## BaLa2TiO6 [R32]
GGA-PBE results
atomic volume: 18 Å³ per atom

## MgNi2O3 [P-3m1], -3% (0001) biaxial strain, out-of-plane dimension fixed
GGA-PBEsol results
remark: without LO-TO splitting
top zone-centre optical mode: 645 cm-1

## Ti2AgAl5 [P2]
PET-OMat-S (machine-learned potential) results
K_0: 96 GPa

## In3AlGa2N6 [P31m], +3% [0001] uniaxial strain, lateral dimensions fixed
PBE0@PBE results
calculated VBM–CBM gap: 2.0 eV

## Ba2LaSbO6 [R-3], biaxial ε_∥ = -2%, (0001) plane
PBE0@PBE results
calculated direct gap E_g,dir: 6.619 eV

## CrVS4 [P-6m2]
rev-vdW-DF2 results
net spin moment: 0.1 μB per atom

## Li2Cd2NSb [R3m]
GGA-PBE results
D(E) averaged from about 0.2 eV below to about 0.2 eV above E_F: 0.195 states/eV per atom

## MoS2, two-dimensional (2D) nanosheet, +1.5% equibiaxial in-plane strain
HSE06 hybrid DFT results
calculated direct gap E_g,dir: 2.179 eV

## colquiriite-type LiCaVF6 [P-31c]
r2SCAN meta-GGA results
largest on-site spin moment: 1.850 μB

## LuFe6Ge3Si3 [P-6m2]
SevenNet-l3i5 (machine-learned potential) results
minimum optical phonon frequency ω_min at the Γ point (imaginary modes negative): 84.12 cm-1

## ZnNi3O4 [R-3m], biaxial ε_∥ = -1%, (0001) plane
mBJ results
net spin moment: 0.0 μB per atom

## ZnTe [F-43m], +0.75% biaxial strain in the (001) plane
GGA-PBEsol results
remark: doubtful
average high-frequency dielectric constant: 9.097
mean long-wavelength refractive index: 3.016
lab value: unstrained ZnTe (F-43m): electronic permittivity 7.28; unstrained ZnTe (zincblende, F-43m): refractive index 2.8 (at 1030 nm)

## SrMg2P2 [P-3m1], lattice fixed to that of SrMg2As2
HSE06@PBE results
calculated direct gap E_g,dir: 2.503 eV

## CrMoO6 [P4/mbm]
r2SCAN meta-GGA results
E_f: -1.6 eV/atom

## Rb2LiInCl6 [P4/mmm], lattice fixed to that of Cs2LiInCl6
HSE06@PBE results
calculated VBM–CBM gap: 2.5 eV

## pyrite-type RuS2 [Pa-3], at 3 GPa
B3LYP results
calculated VBM–CBM gap: 2.2 eV
lab value: RuS2 (Pa-3) at ambient pressure: band gap 1.3 eV